Simulation summary

B2 MgAu, under biaxial strain of +0.75% in the (001) plane
functional: PBEsol
lowest q = 0 optical phonon frequency ν_opt (minus sign if imaginary): 202.9 cm-1

ZnAl2SnN4 (Pm)
functional: r2SCAN
directional harmonic mean hole mass ⟨1/mh*⟩⁻¹: 0.605 mₑ

orthorhombic Zn₃CdSTe₃ (No. 38)
functional: HSE06
mean atomic volume: 28 Å³ per atom

SiS2 (Pnnm)
functional: r2SCAN
mean atomic volume: 17 Å³ per atom
experiment: SiS2 (I-42d): volume = 21.34 Å³/atom (diffraction)

monoclinic BiIn₂LaTe₄ (No. 10)
functional: r2SCAN
mean atomic volume: 36 Å³ per atom

orthorhombic BiZnI (No. 63), +1.6% uniaxial strain parallel to [001]
functional: r²SCAN+D3(BJ)
mean atomic volume: 36 Å³ per atom

orthorhombic Ni₂AuAgSr₂Si₄ (No. 21)
functional: r²SCAN+rVV10
mean atomic volume: 18 Å³ per atom

rhombohedral BiYO₃ (No. 161)
functional: MACE-MPA-0 (machine-learned potential)
mean atomic volume: 16 Å³ per atom

orthorhombic ordered Sr₂Sb₀.₂₅As₀.₇₅ (No. 38)
functional: MACE-MPA-0 (machine-learned potential)
ΔHf: -0.8 eV per atom

rhombohedral AlZnAsSe (No. 160)
functional: PBEsol
directional harmonic mean hole mass ⟨1/mh*⟩⁻¹: 0.233 mₑ
polycrystalline shear modulus in the Voigt-Reuss-Hill approximation: 34.23 GPa
Hill-averaged Young's modulus: 88.01 GPa
elastic stiffness coefficient c11: 121.1 GPa
elastic stiffness coefficient c12: 45.46 GPa

trigonal PtSrTeO₆ (No. 149)
functional: MACE-MPA-0 (machine-learned potential)
lowest q = 0 optical phonon frequency ν_opt (minus sign if imaginary): 113.7 cm-1

NbPtAl2 (P4/mmm)
functional: r2SCAN
electronic DOS in a window of about ±0.2 eV centered on the Fermi energy: 0.458 states/eV per atom
mean Fermi velocity ⟨vF⟩: 4.730 10⁵ m/s